Simulation summary

Crystal & Space group & Case & Theory & Remark & Result & experimental value \\
\hline
MgCd2Sc6Al3 & C2/m & - & r²SCAN+SOC & - & average volume per atom 20.7 Å^3/atom & - \\
In$_{3}$Ga$_{3}$Sb$_{5}$As & Pm, #6 & - & r²SCAN+D3(BJ) & doubtful: the gap is so narrow that the bands may be inverted & CBM effective mass 0.02 m_0 & - \\
Ge$_{3}$Si$_{3}$N$_{8}$ & C2, #5 & - & GLLB-SC & doubtful & harmonic average of the effective mass of holes over crystal directions 1.551 m_0 & - \\
C$_{22}$H$_{10}$Cl$_{4}$N$_{2}$ & P-1, #2 & under 3 GPa pressure & r²SCAN+rVV10 & - & average volume per atom 10.3 Å^3/atom & C22H10Cl4N2 (P-1) at ambient pressure: volume = 12.57 Å³/atom (174 K, diffraction) \\
copper vanadium selenide Cu$_{3}$VSe$_{4}$ & Imm2, #44 & - & MACE-MPA-0 (machine-learned potential) & - & average volume per atom 22.2 Å^3/atom & - \\
nickel thallium arsenide Ni$_{5}$TlAs & P4/mmm, #123 & - & PET-OMat-S (machine-learned potential) & without LO-TO splitting & highest-frequency Γ mode without LO–TO splitting 286 cm-1 & - \\
Pb$_{2}$CdSSe$_{2}$ & I4mm, #107 & - & PET-OMAD-S (machine-learned potential) & - & formation energy per atom -0.50 eV/atom & - \\
intermetallic RuCuAl$_{4}$ & C2/m, #12 & - & r²SCAN & - & average volume per atom 13.8 Å^3/atom & - \\
HfZr$_{3}$Sb$_{2}$P$_{2}$ & P3m1, #156 & (10-10) biaxial strain, ε = -0.5% & PET-OMAD-S (machine-learned potential) & - & strain-induced change in total energy 0.664 meV per atom; average in-plane stress (tensile positive) -1.024 GPa & - \\
Hg$_{3}$HfSe$_{2}$Br$_{6}$ & P2$_{1}$/c, #14 & - & HSE06 & - & avg. NN distance at the Hf site (6 neighbors) 2.602 Å & - \\
scandium platinum sulfide Sc$_{6}$PtS$_{2}$ & P-62m, #189 & - & r²SCAN+SOC & - & formation energy per atom -1.13 eV/atom & - \\
intermetallic La$_{12}$CoAuIn$_{4}$ & P-62m, #189 & - & PET-OMat-S (machine-learned potential) & - & average volume per atom 31.9 Å^3/atom & - \\
beryllium magnesium telluride BeMg$_{4}$Te$_{5}$ & I-4, #82 & - & LDA & - & harmonic average of the effective mass of holes over crystal directions 0.353 m_0 & - \\
Fe2Pt3Cu2 & C2/m & - & PBEsol+DMFT & - & maximum PM-phase persistent d-shell moment 2.485 μ_B; largest instantaneous d-electron local moment 2.741 μ_B & - \\
magnesium manganese chloride MgMn$_{2}$Cl$_{6}$ & C2/m, #12 & - & rVV10 & not the ground state; doubtful & harmonic average of the effective mass of holes over crystal directions 2.851 m_0 & - \\
Co3CuAl4 & Pmmm & on the lattice of Rh3CuAl4 & vdW-DF-cx & - & density of states within about 0.2 eV of the Fermi energy 0.579 states/eV per atom; spin polarization around the Fermi energy 6.80 %; highest spin magnetic moment among all atomic sites 0.405 μ_B & - \\
F & I4/mmm, #139 & - & rVV10 & - & average volume per atom 10.9 Å^3/atom & - \\
intermetallic NdNiAl$_{2}$ & Cmcm, #63 & -2% axial strain in the [001] direction & r²SCAN & - & calculated band-gap energy 0.00 eV & - \\
Zr2Ag2In3Sn & Fmmm & - & PBEsol & - & average volume per atom 20.2 Å^3/atom & - \\
neptunium boride NpB$_{12}$ & Fm-3m, #225 & - & LDA & - & average volume per atom 7.7 Å^3/atom & - \\
yttrium niobium selenide Y$_{6}$NbSe$_{12}$ & R-3, #148 & - & MVS & - & density of states within about 0.4 eV of the Fermi energy 0.504 states/eV per atom & - \\
HfTi$_{2}$SiC$_{4}$ & P3m1, #156 & - & HSE06 & - & calculated band-gap energy 1.38 eV & - \\
intermetallic Fe$_{3}$Rh$_{2}$ & P4/mmm, #123 & - & HSE06 & - & density of states within about 0.2 eV of the Fermi energy 0.282 states/eV per atom; spin polarization around the Fermi energy -31.37 %; highest spin magnetic moment among all atomic sites 3.725 μ_B & - \\
intermetallic Fe$_{6}$Pd$_{5}$Ni & Immm, #71 & - & mBEEF & - & density of states within about 0.4 eV of the Fermi energy 0.649 states/eV per atom; spin polarization around the Fermi energy -59.28 %; highest spin magnetic moment among all atomic sites 3.185 μ_B & - \\
MgGeIn$_{2}$Ga$_{2}$O$_{8}$ & Cm, #8 & - & PBEsol & - & CBM effective mass 1.04 m_0 & - \\
rhombohedral Lu$_{6}$MoO$_{12}$ & - & - & MACE-MPA-0+D3(BJ) (machine-learned potential) & without LO-TO splitting & highest-frequency Γ mode without LO–TO splitting 724 cm-1 & - \\
Ti$_{3}$Te$_{2}$Se & R32, #155 & - & r²SCAN & - & incompressibility 102 GPa & - \\
ScAlTa2O8 & P2 & on the lattice of LuAlTa2O8 & PBEsol & - & optical absorption threshold at 10 per micron 4.149 eV; reflectivity at 589 nm 16.77 %; refractive index at a wavelength of 589 nm 2.387; k at 589 nm 0.000; refractive index at a wavelength of 193 nm 1.804; k at 193 nm 1.303 & - \\
La3YAl2O9 & P3m1 & - & HSE06 & - & average volume per atom 13.5 Å^3/atom & - \\
intermetallic MnCo$_{3}$Pd & Imm2, #44 & (010) biaxial strain, ε = -1.2% & HSE06 & - & density of states within about 0.2 eV of the Fermi energy 0.335 states/eV per atom; spin polarization around the Fermi energy -37.50 %; highest spin magnetic moment among all atomic sites 3.730 μ_B & - \\
BaPbHgO$_{2}$Cl$_{2}$ & Cm, #8 & - & WC & - & formation energy per atom -1.71 eV/atom & - \\
intermetallic Ir$_{4}$Zn$_{3}$Sn & I4/mmm, #139 & - & HSE06 & - & C33 342.3 GPa; C44 122.6 GPa; Poisson's ratio (Hill) 0.302; v$_{L}$ (polycrystal) 4.824 km s⁻¹; isotropic aggregate V$_{S}$ 2.568 km s⁻¹; elastic Debye temperature θ$_{D}$ 351.7 K & - \\